First-principles data

Measurements on undoped Lu2Si2O7 (C2/m) find an optical gap of 7.15 eV (10 K, exciton peak in synchrotron VUV luminescence excitation). At the BLYP level, Ir substituting for Lu in Lu2Si2O7 (C2/m) (1 in 6) shows a calculated widest gap near the Fermi level of 2.385 eV and a calculated gap between filled and empty levels of 2.385 eV.
At the HSE06+D3 level, WMoS3Se (P2/m, No. 10) shows a mean spacing of the layers of 6.357 Å.